Mo6SnSi [P4/mmm] by PET-MAD-S 1.6 (machine-learned potential) → c44 75.85 GPa, νH 0.362, longitudinal sound velocity vl (polycrystalline) 5.503 km s⁻¹, isotropic aggregate VS 2.561 km s⁻¹, Debye temperature ΘD from the average sound velocity 343.3 K
CuSn2Sb3 [Cc], external pressure of 1 GPa by N12 → calculated bandgap 0.00 eV
Co3Ni4 [I4/mmm], external pressure of 6 GPa by GGA-PBEsol → cell volume per atom 10.1 A^3/atom
CaIr2Pb7 [I4/mmm] by HSE12s → DOS within ~0.2 eV of EF 0.425 states/eV per atom
Ga4Se3S [P63mc], external pressure of 6 GPa by PET-OMAD-S+D3(BJ) (machine-learned potential) → cell volume per atom 20.0 A^3/atom
α-KrF2, external pressure of 1 GPa by DFT-LDA → conduction-band effective mass 0.80 m_e
Fe3Co [Cmmm] by PET-OMat-S (machine-learned potential) → enthalpy of formation -0.01 eV atom⁻¹
InGa2Al3As6 [P3m1], uniaxially strained by +1.6% along [11-20], zero transverse strain by HSE → calculated min. direct gap 1.263 eV, direction-averaged hole mass mh (harmonic mean) 0.269 m_e, strain energy Es 1.399 meV atom⁻¹, σ (uniaxial, tension positive) 1.648 GPa
CeAu2Si2 [I4/mmm] by r²SCAN → R at 589 nm 52.67 %, n at 589 nm 3.526, optical constant k at λ = 589 nm 3.052, n at 193 nm 1.696, optical constant k at λ = 193 nm 2.017
Al2SnI6 [R3], same cell size and shape as Ga2SnI6 by HSE06+D3 → ⟨dNN⟩ 2.643 Å, average Al-site bond length (4 nearest neighbors) 2.569 Å
C8H14O4 [P1], external pressure of 0.5 GPa by r2SCAN+D3(BJ) → calculated bandgap 5.48 eV
Na2MgHgF6 [R3], R3-ordered, unlike-pair fraction 77% by HSE → energy relative to the R3 ordering with 100% unlike pairs -0.557 meV atom⁻¹
Sn4GeSe5 [I4] by MS2 (remark: doubtful: it includes the strain energy of another functional's geometry) → enthalpy of formation -0.35 eV atom⁻¹
Pt6TeSe7 [Cm] by r2SCAN+rVV10 → average Pt-site bond length (6 nearest neighbors) 2.563 Å
Pt3Pd2In [Fddd], -1% biaxial strain in the (001) plane by r²SCAN → longest Pt–X distance (X = first-shell neighbor) 2.857 Å, relative change in the (001) interplanar spacing 1.184 %
hexagonal ZnTe [P63mc] by HSE → calculated bandgap 2.42 eV [experiment: ZnTe (P63mc): band gap = 2.3 eV (nanostructure, micro-photoluminescence of single nanowires at room temperature)]
MgZn2SSe2 [Imm2] by SCAN+rVV10 (remark: doubtful: it includes the strain energy of another functional's geometry) → enthalpy of formation -1.04 eV atom⁻¹
MgHgS2 [Cm], biaxial ε∥ = +1%, (001) plane by GGA-PBEsol → strain energy Es 0.882 meV atom⁻¹, mean in-plane stress σ∥ (positive = tensile) 0.611 GPa
InGaP2 [P3m1], (0001)-plane biaxial strain: +3%, cell clamped out of plane by r²SCAN → conduction-band effective mass 0.16 m_e [experiment: InGaP2 (alloy, F-43m): electron mass = 0.092 m_e (film, optically detected cyclotron resonance)]
MoNb2Se3Te3 [P3m1] by r2SCAN+rVV10 → DOS within ~0.2 eV of EF 0.599 states/eV per atom
Ta3Co2Mo4 [P-3m1] by HSE → DOS within ~0.2 eV of EF 0.639 states/eV per atom, spin polarisation near the Fermi level 22.26 %, max. atomic spin moment ms 2.151 μB
Lu3SbO3 [C2/m], on the lattice of Gd3SbO3 by GGA-PBEsol → ⟨dNN⟩ 2.357 Å, mean first-shell distance at the Lu site 2.260 Å
Pd7Cd [Fm-3m] by HSE → cell volume per atom 15.4 A^3/atom
Ti2PdRh5 [I4/mmm] by r²SCAN → ρ 10.55 g/cc, ⟨dNN⟩ 2.706 Å, a-axis lattice constant 5.449 Å, lattice parameter c 7.603 Å, average Pd-site bond length (12 nearest neighbors) 2.712 Å